Computed values

Compound & Space group & Method & Remark & Result & experiment \\
\hline
CO2 & Cmce & r2SCAN+rVV10 & - & Voigt–Reuss–Hill shear modulus 5.85 GPa; polycrystalline Young's modulus (Hill) 15.02 GPa; ΔE (vs. Pbcn phase) -5.55 meV atom⁻¹; Poisson's ratio from the Hill-averaged bulk and shear moduli 0.283 & CO2 (Pa-3): Poisson's ratio = 0.26 (80 K); CO2 (solid, Pa-3): Young's modulus = 13.12 GPa (80 K) \\
Sr3RhC3P2N & Pm & DFT-PBEsol & - & Voigt–Reuss–Hill shear modulus 16.94 GPa; polycrystalline Young's modulus (Hill) 43.04 GPa; Poisson's ratio from the Hill-averaged bulk and shear moduli 0.270; longitudinal wave velocity of the polycrystalline aggregate 3.722 km/s; polycrystalline shear wave velocity 2.088 km/s & - \\
Pb2SiGe2 & No. 160 & PET-OMat-S (machine-learned potential) & - & Voigt–Reuss–Hill shear modulus 5.72 GPa; polycrystalline Young's modulus (Hill) 16.36 GPa; C11 52.78 GPa; C12 25.90 GPa; C13 34.39 GPa; C33 68.58 GPa & - \\
Cr3Au5 & No. 65 & PET-OMat-S (machine-learned potential) & not the ground state & Voigt–Reuss–Hill shear modulus 36.45 GPa; polycrystalline Young's modulus (Hill) 99.13 GPa; Poisson's ratio from the Hill-averaged bulk and shear moduli 0.360; longitudinal wave velocity of the polycrystalline aggregate 3.475 km/s; polycrystalline shear wave velocity 1.625 km/s; ΘD (elastic) 211.2 K & - \\
Ac2CrAlO6 & P4/mmm & hybrid DFT (HSE06) & not the ground state & Voigt–Reuss–Hill shear modulus 130.4 GPa; polycrystalline Young's modulus (Hill) 321.7 GPa; C11 382.5 GPa; C12 102.2 GPa; C13 119.1 GPa; C33 364.8 GPa & - \\
In2Al3As3Bi2 & No. 44 & PET-MAD-S 1.6 (machine-learned potential) & - & Voigt–Reuss–Hill shear modulus 26.28 GPa; polycrystalline Young's modulus (Hill) 67.75 GPa; Poisson's ratio from the Hill-averaged bulk and shear moduli 0.289; longitudinal wave velocity of the polycrystalline aggregate 3.996 km/s; polycrystalline shear wave velocity 2.176 km/s; ΘD (elastic) 236.5 K & - \\
Mn2RhN & No. 187 & SevenNet-0 (machine-learned potential) & - & Voigt–Reuss–Hill shear modulus 56.25 GPa; polycrystalline Young's modulus (Hill) 159.1 GPa; C11 365.7 GPa; C12 262.4 GPa; C13 270.5 GPa; C33 472.9 GPa & - \\
CuGaSeS & No. 81 & PET-MAD-S 1.6 (machine-learned potential) & - & Voigt–Reuss–Hill shear modulus 31.26 GPa; polycrystalline Young's modulus (Hill) 81.70 GPa; C11 95.58 GPa; C12 57.88 GPa; C13 57.90 GPa; C33 95.83 GPa & - \\